DFT results

Measurements on HgS (P3121) find a band gap of 2.1 eV (red HgS). Within GW (G0W0 from PBEsol), cinnabar (HgS) is found to have a calculated energy band gap of 1.7 eV. Within HSE06, tetragonal AlTlSb2 in P-4m2 is found to have a calculated energy band gap of 0.2 eV. Within HSE06@PBE, Li9P2N in R-3m (+1.5% biaxial strain in the (10-10) plane) is found to have a calculated energy band gap of 1.7 eV. Within PBE, rhombohedral FeNi in R-3m (+1.6% biaxial strain in the (0001) plane) is found to have a calculated energy band gap of 0.0 eV. Within vdW-DF-cx, orthorhombic MnW in Cmmm (+2.25% shear strain between [100] and [001]) is found to have a calculated energy band gap of 0.0 eV. laitakarite (Bi4Se3) in R-3m (+3% biaxial strain in the (11-20) plane) was studied in PBEsol+D3, where its calculated energy band gap equals 0.0 eV. SnGe6SeTe6 in Cm (+3% uniaxial strain along [100]) was studied in HSE06@PBE, where its calculated energy band gap equals 0.6 eV. Within mBJ, monoclinic AlGaIn2S5O in Cm (-1.2% uniaxial strain along [010]) is found to have a calculated energy band gap of 1.6 eV. Within PBE, a sheet of GeSnSSe3 (on the lattice of TiSnSSe3) (remark: doubtful: so small a gap may close between the k-points) is found to have a calculated energy band gap of 0.0 eV. trigonal Zn2CdMgO4 in P3m1 (-1.5% biaxial strain in the (0001) plane) was studied in PBE+D4, where its calculated energy band gap equals 0.4 eV. triclinic SrCsBr3 in P1 (at 1 GPa) was studied in HSE06@PBE, where its calculated energy band gap equals 5.4 eV. monoclinic Fe2PdPt in C2/m was studied in WC, where its calculated energy band gap equals 0.0 eV. Within PBEsol, trigonal LiNa3S4 in P-3m1 (+1.2% biaxial strain in the (0001) plane) is found to have a calculated energy band gap of 1.3 eV. Within PBEsol, MgZnSiO4 in Imma (+2.4% uniaxial strain along [010], other dimensions held) is found to have a calculated energy band gap of 2.9 eV. In the lab, unstrained AgF2 (alpha-AgF2, Pbca) shows a band gap of 2.2 eV (ceramic, spectroscopic ellipsometry). Within r2SCAN+rVV10, α-AgF2 in Pbca (+3% biaxial strain in the (001) plane, other dimensions held) is found to have a calculated energy band gap of 0.0 eV. Within r2SCAN, cubic NbBaO3 in Pm-3m (on the lattice of EuNbO3) is found to have a calculated energy band gap of 0.0 eV.